Calculated properties

| crystal | symmetry | system | method | volume [Å³ per atom] | experiment |
|---|---|---|---|---|---|
| AgF3 | C2/c | - | DFT (r2SCAN) | 14.3 | - |
| AsHO5Zn2 | P-1 | - | r2SCAN+rVV10 | 11.3 | volume 11.64 Å³/atom (diffraction) |
| Ta4OsSi | P4/mcc | no spin | DFT (PBE) | 17.1 | - |
| Ba2Si | Pnma | - | r2SCAN+rVV10 | 37.8 | - |
| BaZnI4 | I41/a | - | HSEsol | 39.5 | - |
| low-temperature O4Pb3 | - | - | r2SCAN+rVV10 | 18.1 | volume 18.19 Å³/atom (180 K, diffraction) |
| BiCaNa3O5 | P-1 | - | DFT (r2SCAN) | 13.2 | - |
| K5Sc3Mo2S10 | C2/m | - | r2SCAN+rVV10 | 21.8 | - |